DFT results

Crystal; Space group; System; Method; Atomic volume [Å^3/atom]; expt.
NbWFe₂Co₈; #115; 1 + 1 superlattice; DFT-PBEsol; 11.4; -
Hf₂GaC; #166; -; DFT-HSE06; 16.2; -
Fe2CoAl4; I4/mmm; -; DFT-r2SCAN; 12.8; -
HfGe; #62; -; DFT-r2SCAN; 18.2; -
MgIrRuCoC; Pmmm; 3 + 3 superlattice; DFT-PBEsol; 12.2; -
Mg₄NiPdAl₂; #187; 3 + 3 superlattice; MACE-MPA-0 (machine-learned potential); 17.5; -
ordered Hf₂Zr₀.₅Ti₀.₅N; #65; 2 + 2 superlattice; DFT-r2SCAN; 17.1; -
ZrTaSiGe₃; #25; 2 + 2 superlattice; PET-MAD-S 1.6 (machine-learned potential); 16.6; -
Pt₅Ru; #65; -; DFT-PBEsol; 14.7; -
BaSrAu2As2; P-3m1; 1 + 1 superlattice; optPBE-vdW; 26.9; -
Fe₂CoPdNi₄; #123; 1 + 1 superlattice; DFT-PBEsol; 11.2; -
RuWCo₂; #25; 1 + 1 superlattice; DFT-PBEsol; 12.2; -
Na₂ZnFeF₆; #12; 1 + 1 superlattice; DFT-PBEsol; 11.5; -
LaNiSiN; #129; -; DFT-HSE06; 15.1; -
Sr₃NBi; #194; -; DFT (LDA); 27.5; -
Y₃Ru₂Cd; #123; -; PET-OMAD-S (machine-learned potential); 20.9; -
Al₆BiSbTe₄; #123; 1 + 1 superlattice; DFT-PBEsol; 24.2; -
antiperovskite Ti₃InN; -; -; DFT-PBEsol; 14.3; -
Mo2RuPtSi2; Pmc21; 1 + 1 superlattice; DFT-HSE06; 14.0; -
ordered Cs₀.₅Rb₀.₅HTe; #6; 1 + 1 superlattice; DFT-PBEsol; 35.3; -
Pt₂CuIn; #139; -; SevenNet-l3i5 (machine-learned potential); 15.9; -
ordered Y₃Zn₀.₅Cd₀.₅N; #123; 1 + 1 superlattice; DFT-PBEsol; 20.9; -
LiPdCu₆; #129; 2 + 2 superlattice; MACE-MPA-0 (machine-learned potential); 12.6; -
Au; #191; -; r²SCAN-L; 19.4; Au (Fm-3m): volume 16.96 Å³/atom (diffraction)
ordered Mo₀.₇₅W₀.₂₅SSe; #6; -; r²SCAN+D3(BJ); 19.2; -
ordered ZrPtSi₀.₂₅Ge₀.₇₅; #6; -; DFT-PBEsol; 16.6; -
ordered PbCdS₁.₅Se₀.₅; #160; -; DFT-HSE06; 23.9; -
YLu; #187; 3 + 3 superlattice; DFT-r2SCAN; 31.2; -
CoIrAl₂; #123; 1 + 1 superlattice; DFT-PBEsol; 12.4; -
D022 NbAl₃; -; -; PET-OMAD-S (machine-learned potential); 15.7; -
ordered Hf₀.₅Zr₀.₅Nb₂N; #11; 2 + 2 superlattice; DFT-HSE06; 15.1; -
SrNiRuSiGe; #44; 1 + 1 superlattice; SevenNet-0 (machine-learned potential); 18.6; -